First-principles data

At the HSE06 level, MgTiCuZn (F-43m) (+3% biaxial strain in the (110) plane) shows a DOS within ~0.2 eV of EF of 0.424 states/eV per atom, an average electron speed at the Fermi level of 5.334 10⁵ m/s, an E_strain of 15.66 meV atom⁻¹ and an average in-plane stress (σxx + σyy)/2 (tensile > 0) of 5.191 GPa.

At the PBEsol level, orthorhombic gallium sesquisulfide (Imm2) (ε_biax = +1% in the (001) plane, all other strains zero) shows a frequency of the lowest Γ-point optical mode (negative values denote imaginary frequencies) of 77.09 cm^-1.

According to mBEEF, rhombohedral SrPdBr6 (R-3m) has a hole effective mass (harmonic mean over directions) of 2.482 m₀.

According to LDA, cubic TaZn7 (Fm-3m) has a V/N of 13.7 Å3/atom.

According to sX-LDA, cubic Y6InBiO2 (Fm-3m) (under uniaxial strain of +1% in the [110] direction) has a theoretical bandgap energy of 0.00 eV.

According to GLLB-SC, orthorhombic Ge2N2O (Cmc21) (+1.6% (001) biaxial strain) has a theoretical bandgap energy of 4.58 eV.

According to HSE06, trigonal RbGeSbBr6 (P312) (under uniaxial strain of -1% in the [0001] direction) has a theoretical bandgap energy of 3.40 eV.

According to r2SCAN, hexagonal NaAlSi (P63/mmc) (remark: doubtful: two programs disagree under PBEsol) has a c-axis component of the lattice thermal conductivity tensor at 300 K of 1.367 W m-1 K-1.

According to LDA, cubic potassium tantalum oxide (Pm-3m) (initial symmetry P4mm) has a theoretical bandgap energy of 2.12 eV. In experiments on KTaO3 (Pm-3m), the band gap is 3.6 eV (perovskite).

At the MACE-MPA-0 (machine-learned potential) level, orthorhombic Rb4HICl2 (Cmmm) shows a V/N of 37.3 Å3/atom.

At the SCAN level, orthorhombic ordered Ga0.5Al0.5As0.75Sb0.25 (Fmm2) shows a theoretical bandgap energy of 0.82 eV.

According to GFN1-xTB (tight binding), trigonal ordered Sn0.125Si0.375Ge0.5 (P3m1) has a V/N of 24.2 Å3/atom.

At the PBEsol level, monoclinic PdAlTe4 (C2/m) shows a bulk modulus of 60 GPa.

According to HSE06, tetragonal Ca2As (I4/mmm) (remark: doubtful) has a theoretical bandgap energy of 0.47 eV.

According to r2SCAN, tetragonal Ta2Hf2Ru (I4/mmm) has a C33 of 137.0 GPa, a C44 of 95.92 GPa, a Poisson's ratio (Voigt–Reuss–Hill average) of 0.329, a longitudinal wave velocity of the polycrystalline aggregate of 3.950 km s⁻¹, a S-wave velocity of the polycrystalline material of 1.996 km s⁻¹ and an elastic Debye temperature θD of 250.8 K.

According to HSEsol, tetragonal KIn4 (I4/mmm) has a DOS within ~0.2 eV of EF of 0.244 states/eV per atom.

At the r2SCAN level, trigonal NaAgTiF6 (P312) shows a V/N of 14.6 Å3/atom.

At the RPA@r²SCAN level, cubic CoPtGe (F-43m) shows a formation energy of -0.12 eV per atom.

At the r2SCAN level, rhombohedral RbBiSeTe (R3m) shows a frequency of the lowest Γ-point optical mode (negative values denote imaginary frequencies) of 49.09 cm^-1, a directionally averaged lattice thermal conductivity κL at 300 K of 1.178 W m-1 K-1, a phonon thermal conductivity perpendicular to the c-axis at 300 K of 1.279 W m-1 K-1, a c-axis component of the lattice thermal conductivity tensor at 300 K of 0.977 W m-1 K-1 and an isotopically pure lattice thermal conductivity κ_pure at 300 K, averaged over x, y and z of 1.180 W m-1 K-1.

At the r²SCAN+D3(BJ) level, 3R-WS2 (R3m) (+6.75% shear strain between [11-20] and [0001]) (remark: without LO-TO splitting) shows a highest phonon wavenumber at q = 0 (without LO–TO splitting) of 440 cm^-1. Experiment gives unstrained WS2 (P63/mmc) a highest zone-centre phonon of 438.3 cm⁻¹ (powder, 300 K, infrared reflectance).

According to r²SCANh, zinc-blende Si0.5Ge0.5 (F-43m) has a theoretical bandgap energy of 1.20 eV. In experiments on Si0.5Ge0.5 (alloy, amorphous), the optical gap is 1.43 eV (film, hydrogenated a-Si,Ge:H, about 50 at.% Ge, magnetron sputtered, Tauc plot).

At the BLYP level, monoclinic In2GeBi2 (C2/m) (using the In2SnBi2 cell parameters) (remark: doubtful) shows a DOS within ~0.2 eV of EF of 0.378 states/eV per atom.

At the optPBE-vdW level, trigonal KCdSbCl6 (P312) shows an isotropic shear modulus μ (Hill approximation) of 6.43 GPa, an E_VRH of 17.35 GPa, a C11 of 35.05 GPa, a C12 of 21.20 GPa and a C13 of 13.91 GPa.

At the HSE06 level, GaAlAsSb (Pmc21) (+1% biaxial strain in the (100) plane) (remark: without LO-TO splitting) shows a highest phonon wavenumber at q = 0 (without LO–TO splitting) of 348 cm^-1.

According to r²SCANh+SOC, Ca3SnPb2Te6 (C2/m) has an E_mix (ref. CaSnTe2 and CaPbTe2, both P4/mmm) of -0.212 meV atom⁻¹.

At the WC level, orthorhombic ordered In0.5Al0.5As0.5P0.5 (Pmmn) (remark: doubtful: it includes the strain energy of another functional's geometry) shows a formation energy of -0.17 eV per atom.

At the PET-OMat-S (machine-learned potential) level, rhombohedral TiNb4 (R-3m) shows a bulk modulus of 152 GPa.

At the HSE06 level, cubic Sc4FeRu3 (Im-3m) shows a magnetization M of 0.40 μB/atom.

According to r²SCAN+rVV10, BaIrSiO6 (P312) (+2% uniaxial strain along [11-20], other dimensions held) has a magnetization M of 0.32 μB/atom.

At the HSE06 level, BaAg2S2 (P-3m1) shows a theoretical smallest direct gap of 1.994 eV.

According to r2SCAN, orthorhombic Cd3SSeTe (Imm2) has a formation energy of -0.69 eV per atom.

According to PET-OMAD-S (machine-learned potential), tetragonal KNa2PO4 (I-42m) has a bulk modulus of 47 GPa.